r2SCAN+rVV10 gives Nb₂RhCuO₈ (space group Imm2) a net magnetic moment μ of 0.17 Bohr magnetons per atom.
PBE gives Cs2MnTe2 (space group Ibam) a net magnetic moment μ of 0.00 Bohr magnetons per atom.
Measurements on ZnGeN2 (Pna21) find a volume of 11.40 Å³/atom (diffraction). HSE06 gives ZnGeN2 (space group I-42d) a volume per atom of 11.3 Å^3/atom.
HSE06 predicts that AgBaLi₃S₃ (space group Pmm2) has a net magnetic moment μ of 0.00 Bohr magnetons per atom.
In experiments on Fe3N (P6322), the volume is 10.58 Å³/atom (diffraction). r2SCAN gives epsilon-Fe₃N a volume per atom of 10.2 Å^3/atom.
r2SCAN+U predicts that Li2CoSiO4 (space group I-4) has a volume per atom of 10.3 Å^3/atom.
optB86b-vdW gives Bi₄BaTe₄Se₃ (space group P-3m1) a ΔE_f of -0.58 eV/atom.
r2SCAN gives Pa2Rh2In (space group P4/mbm) a net magnetic moment μ of 0.00 Bohr magnetons per atom.
r2SCAN+U fit to orders, Monte Carlo predicts that Mg3NiO4 (space group Pm-3m) (transition: Néel) has a T_N from exchange constants fitted to spin-configuration energies of 347 K.
evGW0 from r2SCAN predicts that pyrite-type SiN₂ has a minimum vertical QP gap in eigenvalue-only self-consistent GW with fixed W (evGW0) of 8.07 eV.
r2SCAN predicts that AlNi₂ (space group Cmmm) has a volumetric mass density of 7.13 g/cm3, an energy above the convex hull of competing phases of 22 meV per atom, an atomisation energy per atom of 4.79 eV/atom and a total density of states (TDOS) at E_F of 0.46 per eV per atom.
PBEsol+DMFT at 600 K predicts that MnGeO3 (space group P21/c) (double counting: following, kelvin: 600) has a magnetic-ion share of the DMFT DOS at the gap edge where that share is smaller (0 if gapless or if a wide band sets the gap) of 0.0 %.
r2SCAN+U gives Ti₂FrF₆ (space group C2/c) a highest magnetic moment on any atom of 1.29 μ_B, a magnetisation μ_0M of 0.23 T and a magnetic energy difference ΔE = E_other − E_FM (lowest-energy other order) of 5 meV per magnetic atom.
r2SCAN predicts that NaB₃CN₂ (space group Pm) (spin polarisation off) has a volume per atom of 11.2 Å^3/atom.
r2SCAN+U+rVV10 gives Ti₂InCl₆ (space group C2/m) (remark: the magnetic order is undecided) a highest magnetic moment on any atom of 1.19 μ_B, a magnetisation μ_0M of 0.00 T and a magnetic energy difference ΔE = E_other − E_FM (lowest-energy other order) of 0.0 meV per magnetic atom.
r2SCAN+U gives VMnLi₂O₄ (space group Pc) a volumetric mass density of 3.37 g/cm3 and an energy above the convex hull of competing phases of 69 meV per atom.
r2SCAN+rVV10 gives ClO₂F (space group Cm) a volume per atom of 15.9 Å^3/atom.
r2SCAN+rVV10 predicts that SbBrCl2 (space group P21/m) has a net magnetic moment μ of 0.00 Bohr magnetons per atom.
PBE gives CrMgO₂ (space group P2/c) a highest magnetic moment on any atom of 2.74 μ_B, a magnetisation μ_0M of 0.00 T and a magnetic energy difference ΔE = E_other − E_FM (lowest-energy other order) of -309 meV per magnetic atom.
As measured, HgTl2GeSe4 (I-42m) has a density of 7.716 g/cm³ (tetragonal, calculated from X-ray cell). r2SCAN+rVV10 predicts that HgTl₂GeSe₄ (space group I-42m) has a volumetric mass density of 7.66 g/cm3, an energy above the convex hull of competing phases of -15 meV per atom and an atomisation energy per atom of 2.94 eV/atom.
r2SCAN+rVV10 gives Zr₃Mg₇As₄Se₆ (space group R-3m) a volume per atom of 20.5 Å^3/atom.
r2SCAN+U gives TiMn₂NiO₆ (space group R3) a ΔE_f of -2.23 eV/atom.
r2SCAN+U gives RhMnBa₂O₆ (space group Fm-3m) a volumetric mass density of 6.88 g/cm3, an energy above the convex hull of competing phases of 106 meV per atom and a total density of states (TDOS) at E_F of 0.43 per eV per atom.
PBE predicts that LiMnCrF6 (space group Immm) has a ΔE_f of -2.59 eV/atom.